Crystal	Symmetry	Case	Functional	Remark	Result	observed
WNbMoTaN4	No. 25	under +1.5% shear between [100] and [010]	DFT (PBEsol)	-	DOS within ~0.2 eV of E_F 0.397 states/eV per atom	-
CrWSi4	No. 65	-	PET-OMAD-S (machine-learned potential)	-	mean atomic volume 12.6 Å^3/atom	-
Cd2Mg5O7	No. 166	-	MACE-MPA-0 (machine-learned potential)	-	formation energy -2.31 eV per atom	-
chalcopyrite copper gallium selenide	No. 122	-	DFT (PBE)	-	mean atomic volume 22.6 Å^3/atom	volume 21.76 Å³/atom (293 K, diffraction)
NbTaCs2O6	No. 25	-	DFT (PBEsol)	-	bulk modulus B_0 70 GPa	-
Sb2B3N5	No. 160	-	DFT (PBEsol)	-	mean atomic volume 9.4 Å^3/atom	-
antifluorite dirubidium selenide	-	-	DFT (PBE)	-	ε(0) 6.4	-
AlLa3	No. 221	-	r2SCAN+D3(BJ)	-	formation energy -0.22 eV per atom	-
HgTe	P63mc	-	Stillinger-Weber (force field)	-	lowest optical phonon frequency at Γ (imaginary shown as negative) 26.09 cm-1	-
KSrCO3F	P-6m2	-	HSE06@PBE	-	theoretical band gap 5.95 eV	optical gap 6.36 eV (single crystal, UV transmission cut-off wavelength)
HfSiC2	P63mc	-	DFT (PBE)	without LO-TO splitting	maximum zone-center phonon frequency (no LO-TO splitting) 828 cm-1	-
Nb2O5 (niobia)	No. 65	-	MACE-MPA-0 (machine-learned potential)	without LO-TO splitting	maximum zone-center phonon frequency (no LO-TO splitting) 757 cm-1	Nb2O5 (H, P2/m): highest zone-centre phonon 995 cm⁻¹ (298 K)
Mn4Te3Se	No. 166	-	MACE-MPA-0 (machine-learned potential)	-	mean atomic volume 23.2 Å^3/atom	-
B3N2As	No. 44	-	DFT (r2SCAN)	doubtful: it includes the strain energy of another functional's geometry	formation energy -0.31 eV per atom	-
SnSi5C6	P3m1	-3% uniaxial strain along [1-100], other dimensions held	DFT (PBEsol)	-	E_strain 14.24 meV per atom; axial stress under uniaxial loading (tensile positive) -13.67 GPa	-
TaPF	P3m1	+2% uniaxial strain along [1-100], other dimensions held	PBE+D3(BJ)	-	DOS within ~0.2 eV of E_F 0.671 states/eV per atom; Fermi velocity averaged over the Fermi surface 3.628 10⁵ m/s; E_strain 3.046 meV per atom; axial stress under uniaxial loading (tensile positive) 3.071 GPa	-
AlCuCo	No. 74	-	DFT (PBE)	-	net magnetic moment μ 0.30 Bohr magnetons per atom	-
Ti3VSi2Ge2	Pmmm	-	DFT (PBE)	-	mean atomic volume 15.1 Å^3/atom	-
FeNbO2S2	Pm	at 8 GPa	DFT (PBEsol)	-	mean atomic volume 12.9 Å^3/atom	-
MgSrTe2	No. 123	-	DFT (r2SCAN)	-	crystallographic density D_x 4.653 g/cm^3; avg. NN distance r_NN 3.199 Å; lattice parameter a 4.523 Å; unit cell dimension c 6.403 Å; avg. NN distance at the Te site (6 neighbors) 3.200 Å	-
Zn2MgO3	No. 156	-	DFT (PBE)	-	formation energy -1.85 eV per atom	-
As4Se3S3	-	2D sheet	DFT (PBE)	doubtful	lattice parameter a 4.534 Å	-
NbZr4HfN6	No. 8	(001) plane strained biaxially by +3%, remaining dimensions unchanged	DFT (PBEsol)	-	theoretical band gap 0.00 eV	-
TaBiPb2O6	No. 38	-0.75% biaxial strain parallel to (001)	PET-OMat-S (machine-learned potential)	-	mean atomic volume 18.0 Å^3/atom	-
Ge2SSe	-	2D sheet, +2.4% in-plane biaxial strain	DFT (PBEsol)	-	CBM depth below vacuum 3.54 eV	-
fluorite-type CuAl2	No. 225	-	rev-vdW-DF2	-	bulk modulus B_0 94 GPa	CuAl2 (I4/mcm): bulk modulus 117 GPa (powder, equation of state fit)
Hf4SO7	No. 1	under uniaxial strain of +2% in the [010] direction	DFT (PBE)	-	theoretical band gap 3.33 eV	-
Mo2SeTe3	No. 156	(0001) plane strained biaxially by -2.25%, remaining dimensions unchanged	HSE06@PBE	-	theoretical minimum direct energy gap 1.390 eV	-
double perovskite MoVSr2O6	-	-	DFT (PBEsol)	not the ground state; doubtful	mean atomic volume 11.7 Å^3/atom	-
L21 CrCo2Si	-	-	WC	-	DOS within ~0.2 eV of E_F 0.512 states/eV per atom; Fermi velocity averaged over the Fermi surface 2.038 10⁵ m/s; near-E_F spin polarization 97.30 %; maximum site-projected spin moment 1.939 μ_B	-
Pd3Mg2O8	No. 186	under +3.38% shear between [1-100] and [0001]	DFT (PBEsol)	-	avg. NN distance r_NN 1.979 Å; minimum first-shell distance around Pd 1.974 Å; longest Pd–X distance (X = first-shell neighbor) 2.035 Å	-
Al4InN5	No. 166	-	DFT (PBEsol)	-	elastic modulus C33 585.4 GPa; elastic modulus C44 157.4 GPa; Hill-averaged Poisson ratio 0.204; longitudinal wave speed c_L in a polycrystal 9.489 km s⁻¹; transverse acoustic velocity v_T in polycrystalline form 5.785 km s⁻¹; θ_D from the mean sound velocity 910.2 K	-